| compound | system | observed | method | remark | electron work function [eV] |
|---|---|---|---|---|---|
| hexagonal graphite (C) | free-standing 2D crystal, 2-layer slab | C (graphene, P63/mmc): work function = 4.6 eV (monolayer) | LDA | doubtful | 4.51 |